Computed values

| Formula | Symmetry | Case | Theory | Remark | Result | experimental value |
|---|---|---|---|---|---|---|
| half-Heusler TiPtGe | - | [111] axis strained uniaxially by -1% | DFT-LDA | - | computed band gap Eg 0.84 eV | - |
| IrIn2 | Fm-3m | - | HSE | doubtful: it includes the strain energy of another functional's geometry | heat of formation -0.26 eV atom⁻¹ | - |
| Cu3PS4 | Pmn21 | -0.5% isotropic strain within the (010) plane | r²SCAN | - | average volume per atom 17.0 Å3/atom | unstrained Cu3PS4 (Pmn21): volume 17.52 Å³/atom (diffraction) |
| Y2C electride | R-3m | - | LAK | - | average volume per atom 23.7 Å3/atom | volume 22.71 Å³/atom (diffraction) |
| YZr2N3 | I4/mmm | - | SevenNet-0 (machine-learned potential) | - | lowest zone-centre optic mode frequency (negative when imaginary) 125.6 cm⁻¹ | - |
| Rb4SnP2 | R-3m | - | HSEsol | - | D(E) averaged from about 0.2 eV below to about 0.2 eV above EF 0.836 states/eV per atom | - |
| RbCu4P3 | R-3m | - | DFT-LDA | - | heat of formation -0.05 eV atom⁻¹ | - |
| CaCu2Se2 | P-3m1 | - | DFT-LDA | doubtful | static relative permittivity 14.8 | - |
| Ba2TaSnO6 | P4/mmm | - | HISS | - | average volume per atom 14.0 Å3/atom | - |
| PbSnO3 | C2/m | - | rVV10 | - | heat of formation -1.53 eV atom⁻¹ | - |
| K2TeCl4 | I4/mmm | - | GGA-PBEsol | - | average volume per atom 30.6 Å3/atom | - |
| Mg2ZnAs2 | P3m1 | -0.75% isotropic strain within the (0001) plane | r²SCAN | - | strain energy per atom 1.130 meV/atom; average in-plane normal stress (+ tensile, − compressive) -1.188 GPa | - |
| InAl4N5 | Imm2 | - | r²SCAN+SOC | - | computed band gap Eg 2.66 eV | Al0.8In0.2N (alloy, P63mc): band gap 4.24 eV (film, along c, 300 K, spectroscopic ellipsometry) |
| Ta3Mo4 | R-3m | - | EAM (force field) | - | c44 89.98 GPa; Poisson's ratio (Hill) 0.318; isotropic aggregate VP 5.167 km/s; polycrystalline transverse sound velocity 2.671 km/s; elastic Debye temperature θD 349.3 K | - |
| K3Ga3SeS2Te3 | P1 | - | HSE06+D3(BJ) | - | heat of formation -0.95 eV atom⁻¹ | - |
| Ba2H3Br | P-3m1 | shear strain of +1.5% between the [11-20] and [1-100] directions | HSE | - | computed band gap Eg 3.09 eV | - |